Simulation summary

[r²SCAN] Zr2TaIr (space group Cmmm, #65): density of states within about 0.4 eV of the Fermi energy = 0.844 states/eV per atom, highest zone-center phonon frequency of the computed cell = 214.1 cm-1
[GGA-PBEsol] RbKZn2P2 (space group P-3m1): calculated minimum vertical band gap = 0.836 eV
[N12] Zn2SnPbSb4 (space group I-4, #82): E_f = 0.0 eV/atom
[MS0] MgSiF6 (space group Fm-3m, #225) (remark: doubtful): directionally averaged hole effective mass (harmonic mean) = 2.790 m₀
[r²SCAN] MgZnSe2 (space group I-42d, #122): ε(0) = 8
[HLE17] KGaTe2 (space group I-42d, #122): calculated minimum vertical band gap = 1.743 eV
[GGA-PBEsol] Mg3Pb3Se5Te (space group P3m1): calculated band gap = 1.0 eV
[BEEF-vdW] PtSb2 (space group Fm-3m, #225) (remark: without LO-TO splitting): highest optical phonon frequency at Γ = 124 cm-1 [experiment: PtSb2 (Pa-3): highest zone-centre phonon = 202 cm⁻¹ (single crystal, 295 K, far-infrared reflectivity)]